DFT results

According to vdW-DF3-opt2, BaB6 in Pm-3m has an elastic constant C33 of 396 GPa, an elastic constant C44 of 109 GPa and an elastic constant C66 of 109 GPa. Experiment gives InAs (F-43m) a = 6.058 Å (zincblende, 300 K). At the PBE+D3 level, zinc-blende InAs in F-43m shows an a-axis lattice constant of 6.111 Å. According to DFT (r2SCAN), BaZnF4 in Cmc21 has a static relative permittivity of 12.0. In the lab, BaRuO3 (R-3m) shows a volume of 13.78 Å³/atom (diffraction). According to DFT (LDA), 9R-BaRuO3 in R-3m has a V/N of 13.0 A^3/atom.